First-principles data

With r2SCAN+D4, we obtain for the (11-20) surface of LiCl in P63mc (5.9 Å film) an ionisation energy of 7.79 eV.
With optB88-vdW, we obtain for the HfTaC2 (110) surface in P4/mmm, No. 123 (6.8 Å thick) a vacuum work function of 3.53 eV.
With revPBE, we obtain for the CoPtGe2 (100) surface in Pmn2_1, No. 31 (3.6 Å thick) a vacuum work function of 4.57 eV.
With AM05, we obtain for Cs4Sn3PbI12 in I4/m, No. 87 (remark: doubtful: it includes the strain energy of another functional's geometry) a mixing energy relative to CsSnI3 and CsPbI3 in the P4/mbm structure of 0.626 meV atom⁻¹.
With PBE+D3(BJ), we obtain for a neutral Ti-site vacancy (V_Ti) in TiS2 in P-3m1, No. 164 (calculated in a cell of 27 atoms) a mean density of states in a window of roughly ±0.4 eV centred on EF of 0.365 states/eV per atom.
Calculations on HfSnS2Se2 in P2/m, No. 10 with PBE+D3(BJ) yield a mean interlayer distance of 5.906 Å.
With MACE-MPA-0 (machine-learned potential), we obtain for Nb2MnSi6 in C222, No. 21 an E_form of -0.42 eV/atom.
With DFT-PBE, we obtain for a neutral Fe-site vacancy (V_Fe) in MgFeF4 in Cmmm, No. 65 (vs. pure elements, 24 atoms/cell) (remark: doubtful: it includes the strain energy of another functional's geometry) a ΔEf of 0.44 eV.
With DFT-PBE, we obtain for the IrNiGeSi (100) surface in Pmn2_1, No. 31 (5.3 Å thick) a surface energy σ of 1.72 J m⁻².
With PBE+D3(BJ), we obtain for the Ga3As2Sb (100) surface in I-4m2, No. 119 (10.3 Å thick) an ionisation energy of 4.61 eV.
Calculations on Bi replacing Se (Bi_Se) (site 3 of 3) in Mo2Se3Te in P3m1, No. 156 (-1.5% (0001) epitaxial strain, dopant fraction 1/12) with PBE+D3(BJ) (remark: doubtful) yield a total spin magnetic moment of the cell of 0.447 μB and a maximum atom-resolved spin moment of 0.048 μB.
Calculations on La2AuZn in P4/mmm with PET-OMat-S (machine-learned potential) yield a mean atomic volume of 26.8 Å³ per atom.
With DFT-PBE, we obtain for B2 MgY an a of 3.799 Å, a crystal density of 3.429 g cm⁻³, a mean distance to the closest neighbouring atom of 3.290 Å and a shortest nearest-neighbor distance of 3.290 Å. Measurements on it find a = 3.797 Å (diffraction).
Calculations on a neutral W-site vacancy (V_W) in WMo in Cmme, No. 67 (-1.6% biaxial strain in the (001) plane (cubic {110}), 36-atom supercell, W-rich conditions) with DFT-PBEsol (remark: doubtful) yield a ΔEf of 3.25 eV.
With DFT-PBE, we obtain for the NbW (100) surface in Cmmm, No. 65 (8.0 Å thick) a mean density of states in a window of roughly ±0.2 eV centred on EF of 0.984 states/eV per atom.
With r2SCAN+rVV10, we obtain for neutral Mg on the In site (Mg_In) in MgIn2 in C2/m, No. 12 (27-atom cell, In-rich growth conditions) (remark: doubtful: it includes the strain energy of another functional's geometry) a ΔEf of 0.17 eV.
With DFT-PBE, we obtain for Ge2SiN4 in R3m, No. 160 a calculated bandgap energy of 2.04 eV.
With DFT-r2SCAN, we obtain for WMo3Te8 in Pm a mean density of states in a window of roughly ±0.4 eV centred on EF of 0.304 states/eV per atom.
Calculations on the AuAlAsBr (010) surface in Cc, No. 9 (13.7 Å thick) with DFT-PBE (remark: doubtful: it includes the strain energy of another functional's geometry) yield a surface energy σ of 0.25 J m⁻².
With DFT-HSE06, we obtain for the orthorhombic CaH2 (010) surface (5.3 Å thick) a CBM depth below vacuum of 0.97 eV.
With DFT-PBEsol, we obtain for the La2ScAlO6 (11-20) surface in R-3, No. 148 (8.3 Å thick) a CBM depth below vacuum of 2.32 eV.
With DFT-PBE, we obtain for the CoNiGeSi (110) surface in Pmm2, No. 25 (6.7 Å thick) (remark: doubtful: it includes the strain energy of another functional's geometry) a surface energy σ of 0.99 J m⁻².
With rev-vdW-DF2, we obtain for an atomically thin sheet of alpha-GeS (2 monolayers) an ionisation energy of 5.09 eV. Measurements on GeS (orthorhombic layered, Pnma) find an ionisation energy of 5.74 eV (XPS).
With DFT-r2SCAN, we obtain for Ni2Si in Fm-3m, No. 225 a mean density of states in a window of roughly ±0.2 eV centred on EF of 0.685 states/eV per atom and an average electron speed at the Fermi level of 4.355 10⁵ m/s.
With HSE06@PBE, we obtain for the chalcopyrite-type LiPN2 (110) surface (8.1 Å thick) a CBM depth below vacuum of 2.66 eV.
Calculations on the InGaZnO4 (11-20) surface in R3m, No. 160 (5.0 Å thick) with DFT-PBEsol yield a surface energy σ of 1.23 J m⁻².
With DFT-PBE, we obtain for Ni replacing Co (Ni_Co) in SrCo2As2 in I4/mmm, No. 139 (1-in-10 replacement) a mean density of states in a window of roughly ±0.4 eV centred on EF of 0.724 states/eV per atom, a spin polarisation near the Fermi level of 9.72 %, a total spin magnetic moment of the cell of 5.947 μB and a maximum atom-resolved spin moment of 0.671 μB.
With DFT-r2SCAN, we obtain for the HfZrSe4 (11-20) surface in R-3m, No. 166 (9.9 Å thick) (remark: doubtful: it includes the strain energy of another functional's geometry) a surface energy σ of -0.36 J m⁻².
Calculations on neutral Sc on the In site (Sc_In) in Sc3InGa2N6 in P3m1, No. 156 (vs. pure elements, 48 atoms/cell) with DFT-r2SCAN yield a ΔEf of -4.57 eV.
With DFT-r2SCAN, we obtain for Hf3MoN2 in C2, No. 5 a mean atomic volume of 14.7 Å³ per atom.
With SCAN, we obtain for TaMo in Pm-3m a mean density of states in a window of roughly ±0.4 eV centred on EF of 0.634 states/eV per atom, a free-carrier plasma energy averaged over all directions of 8.316 eV and an orientation-averaged ρλ product of 6.692 10⁻¹⁶ Ω m².
Calculations on TiGe2O6 in C2, No. 5 with DFT-r2SCAN yield an average nearest-neighbor distance around Ti (CN = 4) of 1.814 Å and an average nearest-neighbor distance around Ge (CN = 4) of 1.749 Å.